At the HISS level, bcc Na (biaxial ε∥ = -0.75%, (111) plane) shows a computed band gap Eg of 0.00 eV. When unstrained Na (bcc, Im-3m) is measured, the band gap is 0 eV (a metal, no gap).
At the sX-LDA level, Si3GeTe4I4 (space group P1) (-1.5% biaxial strain in the (010) plane) shows a computed band gap Eg of 0.95 eV.
At the v2-sregTM level, trigonal ordered VTa0.5Nb0.5N2 (space group P3m1, No. 156) shows a computed band gap Eg of 0.00 eV.
At the HSE06+D3(BJ) level, monoclinic SbSeCl (space group C2/m, No. 12) shows a computed band gap Eg of 1.13 eV.
At the HSEsol level, 3R-AgInO2 (ε = +2.4% along [1-100], all other strain components zero) shows a computed band gap Eg of 1.58 eV. In experiments on unstrained AgInO2 (α, delafossite, R-3m), the band gap is 1.92 eV.
At the evGW0@PBEsol level, 3R-AgAlO2 shows a computed band gap Eg of 2.68 eV. Experimentally, it has an optical gap of 3.6 eV (powder, diffuse reflectance).
According to TPSSh, monoclinic C2BiO3 (space group C2/m, No. 12) (biaxial ε∥ = -2.4%, (100) plane) has a computed band gap Eg of 3.19 eV.
At the AM05 level, orthorhombic Rb2BeO2 (space group Ibam, No. 72) shows a computed band gap Eg of 2.07 eV.
According to TM, Cs2NaGaBr6 (space group Fm-3m) (on the lattice of Cs2NaInBr6) has a computed band gap Eg of 1.74 eV.
At the HSE06 level, CdIn2SiO6 (space group R3) shows a computed band gap Eg of 3.07 eV.
According to HSE06, V3Zn (space group P4/mmm) (on the lattice of V3Al) has a computed band gap Eg of 0.00 eV.
At the LDA level, orthorhombic Ga2NP (space group Pmm2, No. 25) shows a computed band gap Eg of 0.00 eV.
According to LDA, triclinic AlSeCl7 (space group P1, No. 1) (P = 8 GPa) has a computed band gap Eg of 2.65 eV.
According to HSE06, α-PbO2-type MgH2 (input symmetry: Pca21, No. 29) has a computed band gap Eg of 4.74 eV.
At the optB88-vdW level, trigonal ordered Cd0.5Zn0.5S (space group P3m1, No. 156) shows a computed band gap Eg of 1.21 eV.
According to HSE06, rhombohedral ordered Sc0.25In0.25Ga0.5N (space group R-3m, No. 166) (biaxial ε∥ = +1.2%, (0001) plane) has a computed band gap Eg of 2.53 eV.
At the r2SCAN+SOC level, orthorhombic WRh2Cu (space group Fmmm, No. 69) shows a computed band gap Eg of 0.00 eV.
According to r2SCAN, orthorhombic AgNi5 (space group Pmmm, No. 47) (fixed AgCu5 cell) has a computed band gap Eg of 0.00 eV.
According to DD-RSH-CAM, monoclinic CsRb2Ir3S6 (space group Cm, No. 8) has a computed band gap Eg of 2.74 eV.
At the HSE06 level, tetragonal BaZnGa2Mg (space group I-4m2, No. 119) shows a computed band gap Eg of 0.00 eV.
At the GFN1-xTB (tight binding) level, monoclinic AlB3N4 (space group Cm, No. 8) (uniaxial strain ∥ [100]: +0.8%) (remark: doubtful: it relaxed to a cell whose proportions differ from the given one's by over 8%) shows a computed band gap Eg of 0.34 eV.
According to r2SCAN, tetragonal K2GaF5 (space group P4/mmm, No. 123) has a computed band gap Eg of 6.70 eV.
According to DD-RSH-CAM, trigonal ZnSnF6 (space group P312, No. 149) has a computed band gap Eg of 10.54 eV.
At the BLYP+D3 level, rhombohedral CdGa4Sb4S (space group R3m, No. 160) shows a computed band gap Eg of 0.00 eV.
According to B1WC, ZrMo2O8 (space group C2/c) (-2.4% uniaxial strain along [010]) has a computed band gap Eg of 4.29 eV.
According to PBEsol, cubic Mg2Pt6C (space group Fm-3m, No. 225) has a computed band gap Eg of 0.00 eV.
At the PBEsol level, rhombohedral In5N2P2As (space group R3m, No. 160) (biaxial ε∥ = +2.4%, (0001) plane) shows a computed band gap Eg of 0.00 eV.
According to HSE06, orthorhombic Mo2N (space group Pnnm, No. 58) has a computed band gap Eg of 0.00 eV. As measured, Mo2N (phase not stated) has a band gap of 0 eV (a metal, no gap).
According to HSE06, orthorhombic MgCd5Se6 (space group C222, No. 21) has a computed band gap Eg of 1.83 eV.
At the HSE06 level, orthorhombic ZrCo2Ge (space group Immm, No. 71) shows a computed band gap Eg of 0.00 eV.
At the HLE17 level, orthorhombic IF3 (space group Cmc21, No. 36) (P = 2 GPa) shows a computed band gap Eg of 1.69 eV.
According to ωB97X, monoclinic KCdClBr2 (space group P21/m, No. 11) has a computed band gap Eg of 8.83 eV.